{"compound": "niobium hafnium oxide Nb₃HfO₈", "space_group": "C222", "method": "r²SCAN", "remark": "doubtful", "density of states within about 0.4 eV of the Fermi level [states/eV per atom]": 0.386}
{"compound": "titanium nickel silicide Ti₃NiSi₄", "space_group": "Pmc2₁", "method": "LDA", "density of states within about 0.4 eV of the Fermi level [states/eV per atom]": 0.561}
{"compound": "CGeSi₂", "space_group": "Pm", "method": "PBE", "density of states within about 0.4 eV of the Fermi level [states/eV per atom]": 0.125}
{"compound": "GeGa4Te7", "space_group": "P-3m1", "system": "-3% uniaxial strain along [1-100], other dimensions held", "method": "rev-vdW-DF2", "remark": "doubtful", "density of states within about 0.4 eV of the Fermi level [states/eV per atom]": 0.467, "energy relative to the unstrained cell [meV/atom]": 6.463}
{"compound": "zirconium iron germanide ZrFe₆Ge₆", "space_group": "P6/mmm", "method": "PBE", "density of states within about 0.4 eV of the Fermi level [states/eV per atom]": 0.845, "spin polarisation near the Fermi level [%]": -19.31, "largest spin moment on one atom [μB]": 1.921, "lab value": "ordered moment = 1.96 μB (for Fe, 2 K, powder neutron diffraction)"}
{"compound": "CPbSnTi", "space_group": "P3m1", "method": "rev-vdW-DF2", "density of states within about 0.4 eV of the Fermi level [states/eV per atom]": 0.604}
{"compound": "lithium tungsten oxide LiW₂O₄", "space_group": "Fd3̄m", "system": "under 3 GPa pressure", "method": "PBE", "density of states within about 0.4 eV of the Fermi level [states/eV per atom]": 0.385}
{"compound": "In", "space_group": "R3̄m", "method": "PBE", "density of states within about 0.4 eV of the Fermi level [states/eV per atom]": 0.454, "highest zone-centre vibration of the computed cell [cm⁻¹]": 111.2}
{"compound": "Cd3Sn2MgO6", "space_group": "P4mm", "method": "LDA+U", "remark": "doubtful", "density of states within about 0.4 eV of the Fermi level [states/eV per atom]": 0.062}
{"compound": "Bi₂Ga₂GeTe₇", "space_group": "P3m1", "system": "under 6 GPa pressure", "method": "revTPSS", "remark": "doubtful: the average over energy may be far from the value at the Fermi level itself, and can even change the other way", "density of states within about 0.4 eV of the Fermi level [states/eV per atom]": 0.327}
{"compound": "molybdenum rhenium sulfide Mo₃ReS₈", "space_group": "Imm2", "system": "under 3 GPa pressure", "method": "PBE+D3(BJ)", "density of states within about 0.4 eV of the Fermi level [states/eV per atom]": 0.241}
{"compound": "Ag₃CuNi₂Sn₂ intermetallic", "space_group": "Pm", "system": "(001) in-plane biaxial strain of -1%", "method": "PBEsol", "density of states within about 0.4 eV of the Fermi level [states/eV per atom]": 0.408, "energy relative to the unstrained cell [meV/atom]": 1.434, "mean in-plane stress, positive in tension [GPa]": -1.558}
{"compound": "Hf₄S₅Te₃", "space_group": "Pm", "system": "+1.5% uniaxial strain parallel to [010]", "method": "PBE+D3(BJ)", "density of states within about 0.4 eV of the Fermi level [states/eV per atom]": 0.129, "energy relative to the unstrained cell [meV/atom]": 1.156, "uniaxial stress, positive in tension [GPa]": 1.313}
{"compound": "C₅GeSi₅Sn", "space_group": "Cm", "method": "PBEsol", "density of states within about 0.4 eV of the Fermi level [states/eV per atom]": 0.095}
{"compound": "Sc2Ge2Te5", "space_group": "P-3m1", "system": "P-3m1 order with 14% unlike pairs", "method": "LDA", "density of states within about 0.4 eV of the Fermi level [states/eV per atom]": 0.220}
{"compound": "SSnTe", "space_group": "P3m1", "system": "+1% uniaxial strain parallel to [0001]", "method": "r²SCAN+D3(BJ)", "density of states within about 0.4 eV of the Fermi level [states/eV per atom]": 0.263, "energy relative to the unstrained cell [meV/atom]": 0.195, "uniaxial stress, positive in tension [GPa]": 0.228}